| compound | symmetry | case | theory | remark | result | measured |
|---|---|---|---|---|---|---|
| hexagonal NbNiBa₂O₆ | P6₃mc, No. 186 | - | r²SCAN+U | - | net spin moment 0.10 Bohr magnetons per atom | - |
| orthorhombic lithium cuprate (Li₂CuO₂) | Immm, No. 71 | - | r²SCAN+U+rVV10 | - | largest atomic magnetic moment 0.66 μ_B; saturation magnetization 0.00 T; energy by which FM order is favored over the best competing order -3 meV per magnetic atom | ordered moment = 0.92 μB (for Cu, very low temperature), saturation moment per atom = 0.198 μB (single crystal, in a saturating field, 1.45 K, pulsed-field magnetization to 60 T) |
| orthorhombic Al₂Zn₃Ba | Cmmm, No. 65 | - | r²SCAN | - | D_calc 5.28 g/cm3; cohesive energy per atom 2.50 eV/atom; DOS at EF 0.272 per eV per atom | - |
| rhombohedral TaBiBa₂O₆ (112̄0) surface | R3̄, No. 148 | - | r²SCAN | - | surface energy σ 0.56 J m-2 | - |
| monoclinic Be₃Zn₂Si₅N₁₀ | Pc, No. 7 | - | r²SCAN | - | G-modulus 156 GPa; E-modulus 379 GPa | - |
| triclinic Ti₈Si₁₆O₄₇Se (11̄0) surface | P1, No. 1 | - | r²SCAN | - | surface energy σ 0.68 J m-2 | - |
| triclinic KCu₃Ni₃ScP₈O₂₈ | P1, No. 1 | - | r²SCAN+U | - | enthalpy of formation -2.21 eV/atom | - |
| monoclinic W₂La₂O₉ | P2₁/c, No. 14 | N_O | r²SCAN | - | width of the acceptor-related luminescence band at room temperature 0.70 eV; Huang-Rhys factor of the defect 19.5 | - |
| rhombohedral Ta₂Hf₅C₆O₂ | R3̄m, No. 166 | - | r²SCAN | - | D_calc 12.44 g/cm3; decomposition energy ΔEd (compound minus competing phases) 68 meV atom⁻¹; cohesive energy per atom 8.09 eV/atom; DOS at EF 0.17 per eV per atom | - |
| orthorhombic calcium titanate | Pnma, No. 62 | - | r²SCAN | - | volume 11.1 Å³ per atom | volume = 11.18 Å³/atom (diffraction) |
| orthorhombic Sn₇HgS₈ | Pmc2₁, No. 26 | Hᵢ | r²SCAN+rVV10, against HSE06's band edges | - | position of the defect's donor level below E_CBM 1.01 eV; energy of the defect's acceptor level (E_VBM = 0) 0.60 eV; trap depth of the deepest defect level, relative to the nearest band edge 0.60 eV; H⁺ interstitial formation energy at the valence band edge 0.64 eV | - |
| Cu3Mn2TaO6 | C2/m | - | HSE | - | enthalpy of formation -1.71 eV/atom | - |
| orthorhombic ordered In₀.₂Al₀.₈N | Pna2₁, No. 33 | Si_Al | a hydrogen-like model (on r²SCAN's band mass) | a hydrogen-like estimate | silicon donor binding energy below the conduction band edge with the HSE06 hybrid functional 0.05 eV; deepest defect transition level measured from the nearer of the VBM and CBM (HSE06) 0.05 eV | - |
| trigonal Nb₄PS₉ | P3m1, No. 156 | - | r²SCAN+rVV10 | - | net spin moment 0.00 Bohr magnetons per atom | - |
| LaWN3 | Pca21 | - | HSE | - | net spin moment 0.00 Bohr magnetons per atom | - |
| orthorhombic copper(II) nitrate (Cu(NO₃)₂) | Pbca, No. 61 | - | r²SCAN+U | - | bulk elastic modulus 36 GPa | - |